Computed values

r2SCAN gives Se substituting for Al in chalcopyrite CuAlS2 in I-42d (1 in 8) a largest atomic spin magnetic moment of 0.193 μ_B. r²SCAN+rVV10 predicts that HfNi4 in I4/m has an average volume per atom of 12.1 Å3/atom. HSE06 gives the (10-11) surface of Pd2NiSn4 in R-3m (3.6 Å film) (remark: doubtful: it includes the strain energy of another functional's geometry) a surface energy σ of 0.79 J m-2. r2SCAN gives the Mn<sub>Si</sub> defect in chalcopyrite As<sub>2</sub>CdSi (10% Mn doping) a calculated maximum gap around the Fermi energy of 0.798 eV and a calculated energy of the lowest unoccupied state relative to the highest occupied state of 0.000 eV. Experimentally, undoped As2CdSi (I-42d) has a band gap of 1.6 eV. LDA predicts that a free-standing 2D crystal of C<sub>2</sub>CaF<sub>6</sub>O<sub>6</sub>S<sub>2</sub> in R-3 (1 monolayer) has a calculated energy gap of 6.71 eV. PBEsol gives the (010) face of AgCa<sub>2</sub>Cu<sub>2</sub> in C2/c (d<sub>slab</sub> = 5.6 Å) (remark: doubtful) a density of states within about 0.2 eV of the Fermi energy of 0.467 states/eV per atom. PBEsol predicts that a neutral Ge vacancy in V6GeSb in Pm-3 (32-atom cell, from the pure elements) has a defect formation enthalpy ΔH<sub>f</sub> of 5.68 eV. rMS-RPBEl gives the (100) face of As<sub>3</sub>GaIn<sub>2</sub> in Cmc2<sub>1</sub> (d<sub>slab</sub> = 12.3 Å) a CBM depth below vacuum of 3.90 eV. PBEsol gives In<sub>3</sub>S<sub>2</sub>Se<sub>2</sub> in C2/m an average volume per atom of 23.3 Å3/atom. r²SCAN+D3(BJ) gives P substituting for S (site 3 of 5) in Zr3Ti2S10 in P-1 (1 in 20) a unit-cell edge length a of 3.574 Å, a unit cell dimension b of 6.757 Å, a unit-cell parameter c of 13.62 Å, a mean dopant–neighbour distance over the 3 closest atoms of 2.575 Å and a change in cell volume per atom of -1.431 %. PBEsol predicts that the (0001) face of Co<sub>2</sub>Ni<sub>2</sub>Ru<sub>3</sub> in R-3m (d<sub>slab</sub> = 14.3 Å) has a net magnetic moment μ of 0.32 μB/atom. HSE06 predicts that the (001) surface of GaNbO4 in P2/c (7.4 Å film) has a calculated direct gap E<sub>g</sub>,dir of 4.269 eV. MACE-MPA-0 (machine-learned potential) gives RuRh2Co in P4/mmm a formation energy per atom of 0.07 eV atom⁻¹. HSE06 gives the (110) face of ordered Mg<sub>0.5</sub>Zn<sub>0.5</sub>Te in I-42d (d<sub>slab</sub> = 20.0 Å) a calculated energy gap of 2.85 eV. r2SCAN gives Br substituting for Cl in a sheet of Li2HfCl6 (1 in 24) a ΔE<sub>sub</sub> of 0.49 eV. MS-B86bl predicts that the (001) face of NbSnTi<sub>2</sub> in Cmcm (d<sub>slab</sub> = 9.4 Å) has a density of states within about 0.2 eV of the Fermi energy of 1.081 states/eV per atom. r2SCAN predicts that the (11-20) surface of ScIn2N3 in P3m1 (3.5 Å film) has a CBM depth below vacuum of 2.97 eV. r²SCAN+rVV10 gives the Mo<sub>Cr</sub> defect in Co<sub>7</sub>Cr in Fm-3m (1 out of 4) a density of states within about 0.4 eV of the Fermi energy of 0.866 states/eV per atom, a spin polarisation in the vicinity of the Fermi level of -12.40 %, a net spin magnetisation per cell of 54.44 μ_B and a largest atomic spin magnetic moment of 2.402 μ_B. PBEsol predicts that the (101) face of IrRu<sub>2</sub>Si<sub>3</sub> in P4/mmm (d<sub>slab</sub> = 5.6 Å) has a surface energy σ of 2.14 J m-2. r2SCAN gives the neutral V<sub>Ge</sub> defect in GeTa<sub>2</sub> in I4/mcm (24 atoms/cell) a density of states within about 0.4 eV of the Fermi energy of 0.598 states/eV per atom. HSE06 gives the (10-10) face of Cd<sub>5</sub>Se<sub>6</sub>Zn in P31m (d<sub>slab</sub> = 19.1 Å) a calculated direct gap E<sub>g</sub>,dir of 2.022 eV. r2SCAN predicts that the Bi<sub>Nb</sub> defect in Ca<sub>5</sub>F<sub>2</sub>N<sub>4</sub>Nb in Amm2 (1 out of 4) (remark: doubtful: the cells may differ in a second way, such as a distortion that only some of them made, so their differences needn't come from the stated change) has a density of states within about 0.4 eV of the Fermi energy of 0.135 states/eV per atom. HLE16 predicts that the Ba<sub>Ac</sub> defect in AcI<sub>6</sub>Na<sub>2</sub>Rb in R3 (1 out of 4) has a net spin magnetisation per cell of 1.002 μ_B and a largest atomic spin magnetic moment of 0.145 μ_B. r²SCAN-L predicts that the Ag<sub>Mo</sub> defect in Mo<sub>2</sub>Si<sub>8</sub>TiW in P4/mmm (1 out of 8) has a density of states within about 0.4 eV of the Fermi energy of 0.259 states/eV per atom.